Simulation summary

With SevenNet-0 (machine-learned potential), we obtain for Li2NbBiO6 (space group R-3) (remark: without LO-TO splitting) a highest phonon wavenumber at q = 0 (without LO–TO splitting) of 695 cm-1.

With PET-MAD-S 1.6 (machine-learned potential), we obtain for BGaAlP3 (space group Imm2) (remark: without LO-TO splitting) a highest phonon wavenumber at q = 0 (without LO–TO splitting) of 662 cm-1.

Calculations on zinc-blende cadmium selenide with PET-OMAD-S+D3(BJ) (machine-learned potential) (remark: without LO-TO splitting) yield a highest phonon wavenumber at q = 0 (without LO–TO splitting) of 177 cm-1. As measured, it has a zone-centre TO phonon of 169 cm⁻¹ (zincblende, 300 K).

With DFT-PBEsol, we obtain for ordered Zr₀.₅Ti₀.₅N (space group P-6m2, hexagonal) (+1.5% biaxial strain parallel to (0001), zero out-of-plane strain) (remark: without LO-TO splitting) a highest phonon wavenumber at q = 0 (without LO–TO splitting) of 662 cm-1.

Calculations on HgZn2SeTe2 (space group P3m1) (at 4 GPa) with CHGNet 0.3.0 (machine-learned potential) (remark: doubtful: it relaxed to a cell whose proportions differ from the given one's by over 8%; without LO-TO splitting) yield a highest phonon wavenumber at q = 0 (without LO–TO splitting) of 198 cm-1.

Calculations on tungsten phosphide (space group P-6m2, hexagonal) (lattice parameters set to NbP values) with DFT-PBEsol (remark: without LO-TO splitting) yield a highest phonon wavenumber at q = 0 (without LO–TO splitting) of 351 cm-1.

Calculations on chalcopyrite silver aluminium selenide ((110) plane strained biaxially by +3%) with PET-MAD-S 1.6 (machine-learned potential) (remark: without LO-TO splitting) yield a highest phonon wavenumber at q = 0 (without LO–TO splitting) of 341 cm-1.

With DFT (LDA), we obtain for mercury(II) oxide (space group P3₂21, trigonal) (+1.5% biaxial strain parallel to (0001), zero out-of-plane strain) (remark: without LO-TO splitting) a highest phonon wavenumber at q = 0 (without LO–TO splitting) of 569 cm-1.

Calculations on sodium arsenide (space group Fm-3m, cubic) with DFT-PBEsol (remark: without LO-TO splitting) yield a highest phonon wavenumber at q = 0 (without LO–TO splitting) of 176 cm-1.

Calculations on calcium hafnate (space group Pm-3m, cubic) (lattice parameters set to SrHfO₃ values) with CHGNet 0.3.0 (machine-learned potential) (remark: without LO-TO splitting) yield a highest phonon wavenumber at q = 0 (without LO–TO splitting) of 633 cm-1.

With SevenNet-l3i5 (machine-learned potential), we obtain for NiAs-type manganese(II) selenide ((0001) plane strained biaxially by +1%) (remark: without LO-TO splitting) a highest phonon wavenumber at q = 0 (without LO–TO splitting) of 213 cm-1.

Calculations on Cd₂SiGeO₆ (space group R3, rhombohedral) with PET-MAD-S 1.6 (machine-learned potential) (remark: without LO-TO splitting) yield a highest phonon wavenumber at q = 0 (without LO–TO splitting) of 748 cm-1.

Calculations on Cr₃Hf₂CN₄ (space group R-3m, rhombohedral) with SevenNet-l3i5 (machine-learned potential) (remark: without LO-TO splitting) yield a highest phonon wavenumber at q = 0 (without LO–TO splitting) of 715 cm-1.

Calculations on MoW₂Si₆ (space group C222, orthorhombic) with PET-OMAD-S (machine-learned potential) (remark: without LO-TO splitting) yield a highest phonon wavenumber at q = 0 (without LO–TO splitting) of 411 cm-1.

With rev-vdW-DF2, we obtain for cubic tungsten(VI) oxide (+2% strain applied along the [001] axis) (remark: without LO-TO splitting) a highest phonon wavenumber at q = 0 (without LO–TO splitting) of 569 cm-1.

Calculations on B₂AlAsSb₂ (space group P3m1, trigonal) with DFT-PBEsol (remark: without LO-TO splitting) yield a highest phonon wavenumber at q = 0 (without LO–TO splitting) of 609 cm-1.

With PET-OMAD-S (machine-learned potential), we obtain for Ag₂AuRuLu₄ (space group R-3m, rhombohedral) (remark: without LO-TO splitting) a highest phonon wavenumber at q = 0 (without LO–TO splitting) of 128 cm-1.

With PBE+D3(BJ), we obtain for indium monotelluride (space group P6₃/mmc, hexagonal) (+1.5% strain applied along the [11-20] axis) (remark: without LO-TO splitting) a highest phonon wavenumber at q = 0 (without LO–TO splitting) of 201 cm-1.

Calculations on potassium fluoride (space group Fm-3m, cubic) with DFT (LDA) (remark: without LO-TO splitting) yield a highest phonon wavenumber at q = 0 (without LO–TO splitting) of 214 cm-1. In the lab, KF (Fm-3m) shows a highest zone-centre phonon of 185.8 cm⁻¹.

With DFT-PBEsol, we obtain for HfSi4C5 (space group I-4) (remark: without LO-TO splitting) a highest phonon wavenumber at q = 0 (without LO–TO splitting) of 802 cm-1.

Calculations on Ni₃Pt₂Fe₅ (space group P2/m, monoclinic) with PET-OMat-S (machine-learned potential) (remark: without LO-TO splitting) yield a highest phonon wavenumber at q = 0 (without LO–TO splitting) of 276 cm-1.

Calculations on ordered CdSe₀.₅Te₀.₅ (space group R3m, rhombohedral) with Stillinger-Weber (force field) (remark: without LO-TO splitting) yield a highest phonon wavenumber at q = 0 (without LO–TO splitting) of 242 cm-1.

Calculations on GaAuS₃ (space group Cc, monoclinic) with PET-MAD-S 1.6 (machine-learned potential) (remark: without LO-TO splitting) yield a highest phonon wavenumber at q = 0 (without LO–TO splitting) of 366 cm-1.

Calculations on an isolated sheet of tin(IV) sulfide with DFT (LDA) (remark: without LO-TO splitting) yield a highest phonon wavenumber at q = 0 (without LO–TO splitting) of 361 cm-1.

With GFN1-xTB (tight binding), we obtain for Mo₂WNbSe₈ (space group Pmm2, orthorhombic) (remark: without LO-TO splitting) a highest phonon wavenumber at q = 0 (without LO–TO splitting) of 297 cm-1.

Calculations on GeCSi10 (space group Cm) (+3.38% shear strain between [010] and [001]) with GFN1-xTB (tight binding) (remark: without LO-TO splitting) yield a highest phonon wavenumber at q = 0 (without LO–TO splitting) of 603 cm-1.

With DFT-PBE, we obtain for AlGaBAs₃ (space group P3m1, trigonal) ((0001) plane strained biaxially by -0.8%) (remark: without LO-TO splitting) a highest phonon wavenumber at q = 0 (without LO–TO splitting) of 614 cm-1.

With PET-OMat-S (machine-learned potential), we obtain for SnLa₂ (space group P6₃/mmc, hexagonal) (remark: without LO-TO splitting) a highest phonon wavenumber at q = 0 (without LO–TO splitting) of 132 cm-1.

Calculations on Ag₆CdCl₈ (space group Fm-3m, cubic) with GFN1-xTB (tight binding) (remark: without LO-TO splitting) yield a highest phonon wavenumber at q = 0 (without LO–TO splitting) of 236 cm-1.

Calculations on Al2AsSb (space group P4/mmm) (at 1 GPa) with DFT (LDA) (remark: without LO-TO splitting) yield a highest phonon wavenumber at q = 0 (without LO–TO splitting) of 280 cm-1.

Calculations on wurtzite ZnO (space group P63mc) (-1% uniaxial strain along [0001]) with DFT-PBE (remark: without LO-TO splitting) yield a highest phonon wavenumber at q = 0 (without LO–TO splitting) of 513 cm-1. Experimentally, unstrained ZnO (P63mc) has a highest zone-centre phonon of 551.7 cm⁻¹ (single crystal, 10 K, inelastic neutron scattering).

With DFT-PBE, we obtain for In₂Ca₃ (space group P4/mbm, tetragonal) (remark: without LO-TO splitting) a highest phonon wavenumber at q = 0 (without LO–TO splitting) of 179 cm-1.